Simulation summary

Within PBEsol, In3P2As (space group P3m1) is found to have a bulk modulus B of 63 GPa.
As measured, Ni0.5Pt0.5 (alloy, Fm-3m) has an ordered moment of 0.28 μB (for Ni, magnetic diffuse neutron scattering). NiPt (space group R-3m, No. 166) was studied in PBE, where its density of states within about 0.2 eV of the Fermi energy equals 1.471 states/eV per atom, its mean Fermi speed equals 3.256 10⁵ m/s, its spin polarisation near the Fermi level equals -66.07 % and its largest on-site spin moment equals 0.778 Bohr magnetons.